| formula | space group | case | theory | mean atomic volume [A^3/atom] | lab value |
|---|---|---|---|---|---|
| SrAg5 | F-43m | at 0.5 GPa | OFR2 | 20.1 | SrAg5 (P6/mmm) at ambient pressure: volume 21.47 Å³/atom (diffraction) |
| LaGaSe2 | Pmn21 | - | DFT-LDA | 23.6 | - |
| LaLiOSe | P4/nmm | - | MS1 | 18.9 | - |
| ordered Mg0.25Hg0.75Se0.25Te0.75 | R3m | biaxial ε_∥ = -0.8%, (0001) plane | HSE06 hybrid DFT | 33.1 | - |
| CsNa2BN2 | I4/mmm | - | GGA-PBEsol | 16.4 | - |
| Na2ZnSnSe2S2 | C2 | - | GGA-PBEsol | 26.1 | - |
| FeRh3Al2 | P4/mmm | -1.5% uniaxial strain along [100] | r2SCAN meta-GGA | 13.2 | - |
| CdBi3N | Pm-3m | - | HSE06 hybrid DFT | 24.2 | - |
| Na2CuSbS4 | I-42m | - | r2SCAN meta-GGA | 24.3 | - |
| ordered BeSe0.25Te0.75 | P-4m2 | at 6 gigapascals | DFT-LDA | 18.7 | - |
| YTiPtPd | F-43m | - | optB86b-vdW | 18.3 | - |
| Pd9Mg2Zn | P-3m1 | - | r2SCAN meta-GGA | 15.0 | - |